yttrium manganese oxide (Y2Mn2O7) (Fd-3m, cubic), (001)-plane biaxial strain: +1.5% by PBE+U => largest local spin magnetic moment μ_spin 3.180 μB
FeAl2O4 (Fd-3m), +2% uniaxial strain along [110] by rSCAN => largest local spin magnetic moment μ_spin 3.580 μB
bismuth aluminum iron oxide (Bi2AlFeO6) (R3, rhombohedral), uniaxially strained by -3% along [0001] by mBJ (remark: not the ground state) => largest local spin magnetic moment μ_spin 4.120 μB
magnesium manganese oxide (MgMnO3) (R-3, rhombohedral) by r2SCAN meta-GGA => largest local spin magnetic moment μ_spin 2.910 μB [observed: ordered moment 2.527 μB (for Mn, 3 K, powder neutron diffraction)]
cesium molybdenum zinc fluoride (Cs2MoZnF6) (Fm-3m, cubic) by DFT (PBE) (remark: doubtful) => largest local spin magnetic moment μ_spin 1.085 μB
gadolinium gallium aluminum oxide (GdGa2AlO6) (R3, rhombohedral) by HSE06 hybrid DFT => largest local spin magnetic moment μ_spin 6.842 μB
manganese sulfide (MnS) (R-3m, rhombohedral) by WC => largest local spin magnetic moment μ_spin 4.102 μB [observed: MnS (α, Fm-3m): ordered moment 5 μB (for Mn, 4.2 K)]
cesium magnesium manganese fluoride (Cs3Mg2MnF9) (P6_3/mmc, hexagonal) by r2SCAN meta-GGA => largest local spin magnetic moment μ_spin 4.640 μB
barium lanthanum copper oxide (Ba2LaCu3O6) (P4/mmm, tetragonal), at the lattice parameters of Ba2LaAg3O6 by DFT (PBEsol) => largest local spin magnetic moment μ_spin 0.194 μB
lanthanum yttrium chromium oxide (LaYCr2O6) (R3, rhombohedral) by revPBE => largest local spin magnetic moment μ_spin 2.545 μB
rubidium chromium platinum fluoride (Rb4CrPtF12) (R-3m, rhombohedral), at the lattice parameters of K4CrPtF12 by HSE06 hybrid DFT => largest local spin magnetic moment μ_spin 1.727 μB
Ag2CoSnO4 (C2/m), spins alternating (010) planes by HSE03 => largest local spin magnetic moment μ_spin 2.627 μB
CoO4Sb (I-4m2, tetragonal), (100)-plane biaxial strain: -1.6% by DFT-LDA (remark: doubtful) => largest local spin magnetic moment μ_spin 0.533 μB
sodium iron tin oxide (NaFeSn2O6) (C2/c, monoclinic), magnetic ordering: ferromagnetic by DFT (PBE) => largest local spin magnetic moment μ_spin 4.173 μB
LiCr2F7 (C2/c) by r2SCAN meta-GGA => largest local spin magnetic moment μ_spin 2.880 μB
SrPbNd4O8 (Amm2), +3% biaxial strain in the (010) plane by r2SCAN+rVV10 => largest local spin magnetic moment μ_spin 2.915 μB
cubic perovskite F3KNi (Pm-3m, cubic), uniaxially strained by +2.4% along [110] by mBJ => largest local spin magnetic moment μ_spin 1.854 μB [observed: unstrained F3KNi (perovskite, Pm-3m): ordered moment 2.2 μB (for Ni)]
trirutile NiO6Ta2, magnetic ordering: ferromagnetic by DFT-LDA => largest local spin magnetic moment μ_spin 1.483 μB [observed: NiO6Ta2 (P42/mnm): ordered moment 1.6 μB (for Ni, 1.5 K, neutron powder diffraction)]
CrVO4-type FeO4V, [001], [010] shear strain component = +0.75% by AM05+U (remark: not the ground state) => largest local spin magnetic moment μ_spin 4.274 μB [observed: unstrained FeO4V (P-1): ordered moment 4.51 μB (for Fe, the largest of three sites, along the ellipse's major axis, at 2 K, by neutron diffraction)]
lead iron zirconium oxide (PbFe2ZrO6) (R3, rhombohedral) by DFT-LDA => largest local spin magnetic moment μ_spin 3.632 μB
iron telluride (FeTe), freestanding sheet by DFT (PBEsol) => largest local spin magnetic moment μ_spin 1.847 μB
bismuth manganese tin oxide (BiMnSnO5) (C2/m, monoclinic) by PBE+U => largest local spin magnetic moment μ_spin 1.970 μB
manganese nickel fluoride (Mn2NiF6) (P4_2/mnm, tetragonal) by PBE+U => largest local spin magnetic moment μ_spin 4.670 μB
TiV3O8 (P2/m) by HSE06 hybrid DFT => largest local spin magnetic moment μ_spin 0.854 μB
magnesium cobalt oxide (MgCoO2) (R3m, rhombohedral) by PBE+U (remark: not the ground state) => largest local spin magnetic moment μ_spin 2.472 μB
CoCu3Al5 (P2/m), at 6 GPa by r2SCAN meta-GGA (remark: doubtful) => largest local spin magnetic moment μ_spin 1.567 μB
Co2WMoO8 (C2/m) by PBE+U => largest local spin magnetic moment μ_spin 2.740 μB
Mn7Pt15Zn6 (P-3m1) by DFT (PBE) => largest local spin magnetic moment μ_spin 3.830 μB
sodium manganese oxide (NaMnO2) (P-1, triclinic), (001)-plane biaxial strain: -3.6% by DFT (PBEsol) => largest local spin magnetic moment μ_spin 2.985 μB, average in-plane stress (σxx + σyy)/2 (tensile > 0) -9.747 GPa [observed: unstrained NaMnO2 (P-1): ordered moment 2.92 μB (for Mn, neutron powder diffraction)]
HfVO4 (P21), spins ferromagnetic by DFT (PBEsol) => largest local spin magnetic moment μ_spin 0.993 μB
B6Ca2MnO12 (R-3, rhombohedral) by r2SCAN meta-GGA => largest local spin magnetic moment μ_spin 4.590 μB
sodium osmium bromide (Na2OsBr6) (Fm-3m, cubic) by HSEsol => largest local spin magnetic moment μ_spin 1.264 μB